Computed values

[hybrid DFT (HSE06)] O₃SZr₂ [Pca2₁]: theoretical band gap E_g = 2.80 eV
[hybrid DFT (HSE06)] Pb₂SeTe [I4₁/amd]: theoretical minimum vertical gap between the valence and conduction bands = 0.77 eV; vs lab value: PbSe0.5Te0.5 (alloy, Fm-3m): band gap 0.3 eV (300 K, optical gap)
[DFT (r2SCAN)] W2IrB6 [Cmcm]: rigidity modulus = 253 GPa, Young's modulus E = 601 GPa
[DFT (r2SCAN)] Li₂MgSiTe₄ [I4̄], (103) slab: E_surf = 0.41 J/m^2
[r2SCAN+rVV10] Ag₃Al₅Se₉ [Pna2₁]: mass per unit volume = 4.66 g/cm3, energy above the convex hull of competing phases = 15 meV atom⁻¹, E_coh per atom = 3.87 eV per atom
[r2SCAN+rVV10 with the gap of HSE06, with independent particles] Ga₂SSe [P6₃mc]: k (film, λ = 248 nm) = 1.56, film RI at 248 nm = 3.64
[hybrid DFT (HSE06)] AgCuSiTe3 [Cc]: theoretical band gap E_g = 0.98 eV
[hybrid DFT (HSE06)] CdSb₂ [Pna2₁]: theoretical band gap E_g = 1.19 eV
[DFT (r2SCAN)] RaAu [Pm-3m]: mean atomic volume = 34.5 A^3/atom
[DFT (r2SCAN)] Ca₂MgN [R3̄m]: mean atomic volume = 23.9 A^3/atom
[hybrid DFT (HSE06)] HfO₄Sn [Pmmm]: lattice thermal conductivity κ_a at 300 K (Boltzmann transport, HSE06 hybrid functional) = 21.49 W/(m·K), HSE06 phonon thermal conductivity in the b direction at 300 K from Boltzmann transport theory = 24.37 W/(m·K), component of the lattice thermal conductivity tensor along c at 300 K (DFT-HSE06, BTE) = 39.11 W/(m·K), Λ at κ_cum/κ_L = 0.5 (HSE06 phonon BTE, 300 K) = 57.1 nm, directionally averaged lattice thermal conductivity κ_L of the isotopically pure crystal at 300 K from the HSE06 phonon BTE = 28.92 W/(m·K), four-phonon scattering rate normalized to the total rate for heat-carrying phonons at 300 K (BTE at the HSE06 level) = 4.1 %
[DFT (r2SCAN)] ScZrN2 [P42/mmc]: formation energy from the elements = -2.10 eV per atom